Simulation summary

[derived from HSE06 and from the Bethe-Salpeter equation (on r2SCAN's bands)] RbNaHfO3 in Cmcm: photon energy of the lowest singlet exciton, which lies its binding energy below the least direct gap in HSE06 = 4.65 eV
[r²SCAN] TlCa6Cl13 in R-3: magnetic moment = 0.00 μB/atom
[r2SCAN+rVV10] SeO2 in Pbca: volume = 14.0 Å³/atom [experiment: SeO2 (P42/mbc): volume 14.75 Å³/atom (286 K, diffraction)]
[Boltzmann equation in PET-OMat, on a structure that the potential relaxed and DFT didn't] Cs2K2UO5 in C2, temperature: 300: mean lattice thermal conductivity at 300 K by the Boltzmann equation in a learned potential = 1.13 W/(m K), lattice thermal conductivity in its best direction at 300 K by the Boltzmann equation in a learned potential = 1.29 W/(m K), lattice thermal conductivity in its worst direction at 300 K by the Boltzmann equation in a learned potential = 1.04 W/(m K), ratio of the best direction's lattice thermal conductivity to the worst's at 300 K by the Boltzmann equation in a learned potential = 1.24, mean lattice thermal conductivity with one isotope of each element at 300 K by the Boltzmann equation in a learned potential = 1.13 W/(m K), mean width of the phonons, as a share of their frequency, at 300 K by the Boltzmann equation in a learned potential = 4.8 %
[r²SCAN] CsGaTe2 in C2/c: electronic permittivity by r2SCAN = 5.23
[GGA-PBEsol] Zr2NiAs2 in P-6m2: volume = 17.6 Å³/atom
[the Wannier-Mott model (on r2SCAN's masses and permittivity)] Sn3Se2Br2 in P21/m: binding energy of the exciton by the Wannier-Mott model = 0.066 eV, radius of the exciton by the Wannier-Mott model = 13.1 Å
[r2SCAN+rVV10] K2SiP2 in Ibam: change of the mean refractive index with pressure = 11.94 10⁻³ per GPa, largest stress-optic coefficient = 28.46 per TPa, largest acousto-optic figure of merit for longitudinal sound = 18 10⁻¹⁵ s³/kg, largest Brillouin figure n⁷p²/ρv = 978.3 10⁻⁹ m² s/kg
[G₀W₀@r2SCAN (with r2SCAN's spin-orbit coupling added)] Tl4BaV2O8 in R-3m: calculated least direct gap by G0W0 with spin-orbit coupling = 4.03 eV, calculated excess of the least direct gap over the band gap by G0W0 with spin-orbit coupling = 0.05 eV
[r2SCAN+rVV10] PdBiAs in P213: magnetic moment = 0.00 μB/atom
[phonons alone in PBEsol, at 300 K] TiP in P63/mmc: mean free path of electrons at 300 K = 4.3 nm
[r²SCAN] Mg3Cu2Sn3 in P3m1: formation energy = -0.12 eV/atom
[r²SCAN] MgIr4Al3 in P4/mmm: resistivity at 300 K = 1.6 μΩ cm
[a calculation of effective masses (r2SCAN on HSE06's structure, without spin-orbit coupling)] RbMg2Ta3O10 in P4/mmm: holes' distance to the next band at their edge = 0.18 eV, electrons' least distance to the next band, among the states near their edge = 0.00 eV, holes' least distance to the next band, among the states near their edge = 0.08 eV
[time-dependent LDA] AlHS2 in P21: main peak of electron energy loss by TDDFT = 18.2 eV
[GGA-PBE] ZrNi2Ge2 in I4/mmm: formation energy = -0.56 eV/atom
[r2SCAN+rVV10] Hg2As3Br in C2/c: magnetic moment = 0.00 μB/atom
[r²SCAN] ε-Fe2N in P-31m: density = 6.90 g/cm³, energy above competing phases = 102 meV/atom, cohesive energy = 4.71 eV/atom, states at Fermi level = 0.47 per eV per atom [experiment: Fe2N (phase not stated): density 7.08 g/cm³ (X-ray density)]
[r²SCAN] LiNiPdGe in Pnma: magnetic moment = 0.00 μB/atom
[HSE] ZnGa2AsP2H3Se in Pm: magnetic moment = 0.00 μB/atom
[isotropic Eliashberg theory in r2SCAN] Pt5PbSi in P4/mmm: superconducting temperature by isotropic Eliashberg theory in r2SCAN = 0.0 K
[HSE] Zn2Al3Sb3Se2 in C2: magnetic moment = 0.00 μB/atom
[r2SCAN+rVV10] Sr2NBr in R-3m: magnetic moment = 0.00 μB/atom
[r2SCAN+rVV10] PdSi3As4 in I-42m: density = 4.83 g/cm³, cohesive energy = 3.94 eV/atom, states at Fermi level = 0.008 per eV per atom
[r2SCAN+D4] zircon-type LuPO4: magnetic moment = 0.00 μB/atom
[r²SCAN] CsIF in I4/mmm: density = 4.47 g/cm³, energy above competing phases = 6 meV/atom, cohesive energy = 2.87 eV/atom
[r2SCAN, from the Fermi surface] Lu2IrSiTe in R3m: mean plasma frequency = 3.40 eV
[r²SCAN] LaTaF8 in P-4: formation energy = -3.88 eV/atom
[r²SCAN] Mn2FeNi in P4mm: root-mean-square Fermi velocity = 3.46 10⁵ m/s
[at 0 K, r2SCAN] Pb(OH)Cl in P63mc: largest clamped Pockels coefficient r = 15.22 pm/V, largest clamped n³r = 130.5 pm/V, largest clamped n³r over the permittivity along the field = 8.86 pm/V
[phonons at Γ and the response to a field (r2SCAN)] Cu3NbPdTe4 in P-43m, temperature: 300, bands: hse06, carriers: electrons, doping: 19: static permittivity, as AMSET was given it = 14.4, polar phonon's effective energy = 12 meV
[the Bethe-Salpeter equation (on r2SCAN's bands)] Rb2TeO3 in C2/m: total oscillator strength of the first bright exciton = 0.40 per nm³, height of the lowest singlet exciton above the lowest triplet = 737.8 meV, best-polarised oscillator strength of the first bright exciton = 1.2 per nm³, binding energy of the lowest singlet exciton by the Bethe-Salpeter equation = 1.842 eV, height of the first bright exciton above the lowest singlet = 0.000 meV